LiMgAuSn (F-43m): calculated and measured properties

Volume
- calculated, optB88-vdW: 18.95 Å³/atom
- calculated, revPBE: 19.24 Å³/atom
- calculated, r²SCAN: 18.23 Å³/atom
- calculated, WC: 18.23 Å³/atom
- calculated, PBEsol: 17.96 Å³/atom
- calculated, LDA: 17.5 Å³/atom
- calculated, MACE-MPA-0 (machine-learned potential): 18.7 Å³/atom
- calculated, vdW-DF-cx: 18.61 Å³/atom
- calculated, PW91: 18.93 Å³/atom
- calculated, SCAN: 17.52 Å³/atom
- calculated, r²SCAN+rVV10: 17.95 Å³/atom
- calculated, PET-MAD-S 1.6 (machine-learned potential): 18.06 Å³/atom
- calculated, PET-OMat-S (machine-learned potential): 18.59 Å³/atom
- calculated, PBE: 18.86 Å³/atom
- measured: 16.89 Å³/atom (diffraction)

Lattice constant a
- calculated, r²SCAN: 6.626 Å
- calculated, PBEsol: 6.6 Å
- measured: 6.465 Å (diffraction)